First-principles data

When CsCl-type HfRu (+3% strain applied along the [111] axis) is calculated with r²SCAN, the cell volume per atom is 17.0 A^3/atom. Measurements on unstrained HfRu (Pm-3m) find a volume of 16.90 Å³/atom (diffraction). When orthorhombic C<sub>5</sub>BCl<sub>2</sub>MnO<sub>5</sub> (space group Fdd2) (at 1 GPa) is calculated with rVV10, the cell volume per atom is 15.5 A^3/atom. Measurements on C5BCl2MnO5 (Fdd2) at ambient pressure find a volume of 17.30 Å³/atom (173 K, diffraction). We ran HSE on orthorhombic scandium sesquisulfide (space group Fddd) (at 0.5 GPa) and found that its cell volume per atom is 21.2 A^3/atom. When hexagonal LaCuGe (space group P6<sub>3</sub>/mmc) is calculated with MACE-MPA-0 (machine-learned potential), the cell volume per atom is 22.6 A^3/atom. We ran r²SCAN on orthorhombic Co<sub>3</sub>Ni<sub>3</sub>Al<sub>5</sub>Ge (space group Cmm2) and found that its cell volume per atom is 11.6 A^3/atom. We ran SevenNet-0 (machine-learned potential) on tetragonal Sr<sub>2</sub>LaSnO (space group P4/mmm) and found that its cell volume per atom is 27.1 A^3/atom. We ran SevenNet-0 (machine-learned potential) on trigonal LaPtSbO<sub>6</sub> (space group P-31m) and found that its cell volume per atom is 14.5 A^3/atom. When W2N3 (space group P63/mmc) (at 1.5 GPa) is calculated with r2SCAN+D3(BJ), the cell volume per atom is 10.9 A^3/atom. We ran r²SCAN on hexagonal Pd<sub>3</sub>Sn (space group P6<sub>3</sub>/mmc) and found that its cell volume per atom is 16.1 A^3/atom. As measured, Pd3Sn (Pm-3m) has a volume of 15.71 Å³/atom (diffraction). When hexagonal NiCrSb<sub>2</sub> (space group P6<sub>3</sub>/mmc) is calculated with r²SCAN (remark: not the ground state), the cell volume per atom is 19.9 A^3/atom. When tetragonal TiPtNiZn (space group I-4m2) is calculated with WC, the cell volume per atom is 13.3 A^3/atom. We ran PET-OMat-S (machine-learned potential) on orthorhombic tungsten silicide (space group Pnma) (+1.6% biaxial strain parallel to (001)) and found that its cell volume per atom is 14.7 A^3/atom. When unstrained WSi2 (I4/mmm) is measured, the volume is 13.48 Å³/atom (diffraction). We ran r²SCAN on Zn4HgO5 (space group C2/m) and found that its cell volume per atom is 11.0 A^3/atom. We ran r²SCAN on monoclinic Y<sub>3</sub>ScAl<sub>4</sub>O<sub>12</sub> (space group Pm) and found that its cell volume per atom is 10.0 A^3/atom. When CsAu (space group Pm-3m) is calculated with PET-OMat-S+D3(BJ) (machine-learned potential), the cell volume per atom is 38.2 A^3/atom. In the lab, CsAu (Pm-3m) shows a volume of 38.60 Å³/atom (293 K, diffraction). We ran PET-OMat-S (machine-learned potential) on tetragonal Ta<sub>5</sub>Mn<sub>4</sub>Ni (space group P4/mmm) and found that its cell volume per atom is 14.4 A^3/atom.